At the r²SCAN+D3(BJ) level, CdVO3 (space group Pnma) (remark: doubtful) shows a calculated widest gap near the Fermi level of 1.798 eV.
According to GGA-PBEsol, P substituting for N (next to 4 Al) in ScAl3N4 (space group Amm2) (1 in 32) has a calculated widest gap near the Fermi level of 2.248 eV and a calculated gap between filled and empty levels of 2.248 eV.
According to HSE, an iron atom occupying a silver lattice site in wurtz-stannite CdAg₂GeS₄ (1 in 8) has a calculated widest gap near the Fermi level of 0.776 eV, a calculated gap between filled and empty levels of 0.396 eV, a net spin moment of the cell of 3 μB and a largest spin moment on one atom of 2.866 μB. Experiment gives undoped CdAg2GeS4 (Pna21) a band gap of 2.32 eV (UV/vis/NIR diffuse reflectance).
According to r²SCAN+SOC, Sn substituting for As in In4P3As (space group Pmm2) (1 in 4) has a calculated widest gap near the Fermi level of 0.346 eV and a calculated gap between filled and empty levels of 0.000 eV.
According to HSE, a neutral Zn-on-Bi antisite in ZnBi2O6 (space group P-31m) (27-atom cell) (remark: doubtful: the run may have ended in a false, metastable or unconverged electronic or spin state) has a calculated widest gap near the Fermi level of 0.777 eV and a calculated gap between filled and empty levels of 0.000 eV. In the lab, ZnBi2O6 (P42/mnm) shows a band gap of 1.8 eV (approximate, n-type conducting).
According to DFT-LDA, Hf substituting for Bi in rhombohedral Bi2Se3 (space group R-3m) (1 in 14) has a calculated widest gap near the Fermi level of 0.652 eV and a calculated gap between filled and empty levels of 0.000 eV. In experiments on undoped Bi2Se3 (tetradymite, R-3m), the band gap is 0.27 eV (298 K).
According to r²SCAN0, germanium disulfide (space group No. 122) has a calculated widest gap near the Fermi level of 4.623 eV and a calculated gap between filled and empty levels of 4.623 eV. Experimentally, GeS2 (amorphous, glass) has an optical gap of 3.2 eV (approximate).
According to DD-RSH-CAM, an indium atom occupying a thallium lattice site (site 1 of 2) in Tl₂LaRbI₆ (space group No. 146) (1 in 6) has a calculated widest gap near the Fermi level of 4.359 eV and a calculated gap between filled and empty levels of 4.359 eV.
According to DD-r²SCANH, an iodine atom occupying a bromine lattice site in CdRb₂Cl₂Br₂ (space group No. 139) (1 in 10) has a calculated widest gap near the Fermi level of 5.584 eV and a calculated gap between filled and empty levels of 5.584 eV.
At the GGA-PBEsol level, Zn substituting for Li in LiCa2NTe (space group P4/mmm) (1 in 6) shows a calculated widest gap near the Fermi level of 0.385 eV and a calculated gap between filled and empty levels of 0.000 eV.
At the r²SCAN+rVV10 level, AgTl2AsSe4 (space group P1) shows a calculated widest gap near the Fermi level of 1.352 eV and a calculated gap between filled and empty levels of 1.352 eV.
At the r²SCAN0 level, a neutral Si-on-C antisite (next to 1 Si and 3 Ti) in TiSi2C3 (space group P3m1) (54-atom cell) shows a calculated widest gap near the Fermi level of 2.358 eV and a calculated gap between filled and empty levels of 2.358 eV.